Simulation summary

LDA predicts that PdNiGeSi (Pm) has a volume of 13.5 Å³/atom.
rev-vdW-DF2 gives In3Au5O4 (Cm) a mass density of 9.927 g/cm3, an average distance from each atom to its closest neighbor of 2.093 Å, an a-axis lattice constant of 6.610 Å, a b lattice parameter of 6.893 Å, a lattice parameter c of 10.26 Å and a lattice parameter β (conventional cell) of 94.21 °.
GGA-PBEsol gives cubic PbZrO3 (Pm-3m) a lowest zone-center optical phonon frequency (negative if imaginary) of -133.5 cm^-1.
r²SCAN gives LuRu3C (Pm-3m) ((110)-plane biaxial strain: +1.2%) a calculated E_gap of 0.00 eV.
Experiment gives Ag3Sb (Pmmn) a formation enthalpy of 1.13 kJ/mol (powder, EMF of galvanic cells). SCAN gives Ag3Sb (Pmmn) (remark: doubtful: it includes the strain energy of another functional's geometry) an E_f of 0.03 eV/atom.
GGA-PBEsol gives Zn4ZrP2As2 (P4/mmm) ((001)-plane biaxial strain: +2%, cell clamped out of plane) an average distance from each atom to its closest neighbor of 2.480 Å, a shortest Zn nearest-neighbour distance of 2.367 Å and a longest Zn bond length in the first coordination shell of 2.811 Å.
LDA predicts that Al4PAs3 (Pc) (lattice parameters set to Ga4PAs3 values) (remark: doubtful) has an electron effective mass m* of 0.31 m₀.
PBE0 predicts that AlIn5SbAs5 (Pm) has a calculated E_gap of 1.19 eV.
GGA-PBEsol gives CaPbO2 (Pmma) an E_f of -2.00 eV/atom.
optB88-vdW gives NaYZr2O6 (Amm2) (starting from the monoclinic Cm structure) (remark: doubtful: it includes the strain energy of another functional's geometry) an E_f of -3.45 eV/atom.
MACE-MPA-0 (machine-learned potential) gives FePtNi6 (Fm-3m) ((111)-plane biaxial strain: +2%) a volume of 12.1 Å³/atom.
HSE gives KCuH2O2 (C2) a calculated E_gap of 4.12 eV.
GGA-PBEsol gives V4Al2CO (P-3m1) a calculated E_gap of 0.00 eV.
WC gives cubic PbTiO3 (Pm-3m) (remark: doubtful) an electron effective mass m* of 0.64 m₀.
GGA-PBEsol predicts that BaPb3Al2Bi2O12 (I4mm) (remark: doubtful) has a DOS within ~0.4 eV of EF of 0.102 states/eV per atom.
PET-OMAD-S (machine-learned potential) gives AgAl (R-3m) ((0001)-plane biaxial strain: +2.4%, cell clamped out of plane) a strain-induced change in total energy of 13.90 meV atom⁻¹ and a direction-averaged in-plane stress σip (positive for tension) of 4.963 GPa.
In experiments on ZrO2 (monoclinic, P21/c), the smallest direct gap is 5.3 eV (electron energy loss spectroscopy). GGA-PBE gives polar orthorhombic ZrO2 a calculated minimum direct band gap of 3.996 eV.
SevenNet-l3i5 (machine-learned potential) gives IrCo2 (P-3m1) an elastic stiffness constant C44 of 109.0 GPa, a ν_VRH of 0.318, a speed of sound (longitudinal, polycrystalline) of 5.492 km s⁻¹, a S-wave velocity of the polycrystalline material of 2.840 km s⁻¹ and a θD^el of 409.1 K.
GGA-PBEsol gives Fe2PtNi (Pmmm) (+1% biaxial strain in the (001) plane) a volume of 12.3 Å³/atom.
HSE06@PBE predicts that lanarkite (Pb2SO5) has a calculated minimum direct band gap of 4.504 eV.
Experiment gives FeTe (P4/nmm) an ordered moment of 2 μB (for Fe). GGA-PBE predicts that FeTe (Cmcm) has a DOS within ~0.4 eV of EF of 1.133 states/eV per atom and a maximum local spin moment of 0.726 Bohr magnetons.
GGA-PBE gives TiSi2O6 (C222) a mass density of 2.308 g/cm3, an average distance from each atom to its closest neighbor of 1.650 Å, an a-axis lattice constant of 5.179 Å, a b lattice parameter of 9.491 Å, a lattice parameter c of 5.856 Å and an average nearest-neighbor distance at the 4-coordinate Ti site of 1.814 Å.
HSE06@PBE gives an isolated sheet of MgCdCl4 (under an in-plane biaxial strain of +1.5%) an EA of 3.22 eV.
rev-vdW-DF2 predicts that NbWS2Se2 (P-6m2) ((0001)-plane biaxial strain: +2%) has a DOS within ~0.2 eV of EF of 0.456 states/eV per atom.
Experimentally, HfSiO4 (I41/amd) has a volume of 10.73 Å³/atom (diffraction). SevenNet-0+D3(BJ) (machine-learned potential) predicts that HfSiO4 (R-3m) has a volume of 22.4 Å³/atom.
SevenNet-0 (machine-learned potential) gives LiRuN (P6_3mc) an E_f of -0.13 eV/atom.
PET-OMAD-S (machine-learned potential) predicts that YZn (Fm-3m) has an energy relative to the CsCl-type phase of 309.2 meV atom⁻¹.
GGA-PBE predicts that TiNbO4 (I-4m2) (+3.6% biaxial strain in the (001) plane) has a total magnetic moment per atom of 0.10 μB/atom.
GGA-PBE predicts that SnSi11 (Cm) ([001] axis strained uniaxially by -2.25%) has a calculated E_gap of 0.33 eV.
MACE-MPA-0 (machine-learned potential) predicts that MgRuO3 (C2/c) has a relative energy vs. the R-3 polymorph of 24.37 meV atom⁻¹.
PET-OMat-S (machine-learned potential) gives Y3Sc2InN6 (Cm) (shear strain of +1.5% between the [100] and [010] directions) a strain-induced change in total energy of 0.832 meV atom⁻¹ and a shear stress component of 1.339 GPa.
LDA gives ZnSb2 (Pa-3) a volume of 23.4 Å³/atom.